Computed values

ZrGe (space group Pnma)
functional: r2SCAN meta-GGA
atomic volume: 18.8 Å³/atom

Pd4PtAg4 (space group #139), ε_[001] = -2%, uniaxial
functional: DFT (PBEsol)
atomic volume: 15.4 Å³/atom

RhPd2Sn (space group P4/mmm)
functional: r2SCAN meta-GGA
atomic volume: 15.7 Å³/atom

Rb4HCl2Br (space group #10), ε_[100] = +1%, uniaxial
functional: PET-OMAD-S (machine-learned potential)
atomic volume: 35.0 Å³/atom

ScAl5N6 (space group #156)
functional: PET-MAD-S 1.6 (machine-learned potential)
atomic volume: 11.1 Å³/atom

PdTeO4 (space group #15)
functional: r2SCAN meta-GGA
atomic volume: 16.4 Å³/atom

δ-AuSn (space group #194), biaxially strained by -2.4% in the (0001) plane
functional: HSE06 hybrid DFT
atomic volume: 22.3 Å³/atom
expt.: unstrained AuSn (P63/mmc): volume 22.35 Å³/atom (diffraction)

SnGe6Si (space group I-4)
functional: DFT (PBEsol)
atomic volume: 23.7 Å³/atom

BaRuIrGe2 (space group #119)
functional: r2SCAN-L
atomic volume: 21.2 Å³/atom

C3ClN (space group #11)
functional: rVV10
atomic volume: 17.1 Å³/atom

ZrW2O8 (space group #164)
functional: r2SCAN+rVV10
remark: doubtful: it relaxed to a cell whose proportions differ from the given one's by over 8%
atomic volume: 15.1 Å³/atom
expt.: ZrW2O8 (P213): volume 17.44 Å³/atom (diffraction)

BaPt3 (space group R-3m), -3% uniaxial strain along [11-20]
functional: BEEF-vdW
atomic volume: 24.9 Å³/atom

CS2 (space group R-3c), at 2 GPa
functional: rVV10
atomic volume: 21.7 Å³/atom

In2H2I3Br (space group #42)
functional: PET-OMat-S (machine-learned potential)
atomic volume: 33.9 Å³/atom

Na2CdSTe (space group #156)
functional: rVV10
atomic volume: 26.7 Å³/atom

Pb3PtS7Te (space group #160)
functional: Hartree-Fock
atomic volume: 31.2 Å³/atom

Ge7C9 (space group #156)
functional: r2SCAN meta-GGA
atomic volume: 11.4 Å³/atom

In4AlPAs4 (space group #44), at p = 3 GPa
functional: r2SCAN+rVV10
atomic volume: 25.3 Å³/atom

In2S2BrI (space group #25)
functional: r2SCAN+D3(BJ)
atomic volume: 28.6 Å³/atom

CoRu3 (space group #123)
functional: HSE06 hybrid DFT
atomic volume: 12.5 Å³/atom

CsSiO6I (space group #149)
functional: SevenNet-0 (machine-learned potential)
atomic volume: 16.4 Å³/atom

CaAl2As2 (space group #166)
functional: r2SCAN meta-GGA
atomic volume: 23.3 Å³/atom

In2Al4AsP3Sb2 (space group #5)
functional: r2SCAN meta-GGA
atomic volume: 25.3 Å³/atom

beta-Ti3Au (space group #223)
functional: OFR2
atomic volume: 16.2 Å³/atom
expt.: volume 16.54 Å³/atom (diffraction)

LiCu2VS3Se (space group #8)
functional: MACE-MPA-0 (machine-learned potential)
atomic volume: 22.6 Å³/atom

InGeTe (space group #166)
functional: vdW-DF2
atomic volume: 36.2 Å³/atom

LaLu3S4TeSe (space group #1)
functional: DFT (PBEsol)
atomic volume: 27.8 Å³/atom

AlBN2 (space group #115)
functional: PET-MAD-S 1.6 (machine-learned potential)
atomic volume: 8.0 Å³/atom

Ra2SrSe3 (space group #71)
functional: DFT (PBEsol)
atomic volume: 35.5 Å³/atom

KNaSrSn (space group F-43m)
functional: DFT (PBEsol)
atomic volume: 32.5 Å³/atom

K2GaAlO4 (space group P2/m)
functional: HISS+SOC
atomic volume: 11.4 Å³/atom

HfO2 (space group #205)
functional: OFR2
atomic volume: 11.2 Å³/atom
expt.: HfO2 (P21/c): volume 11.53 Å³/atom (diffraction)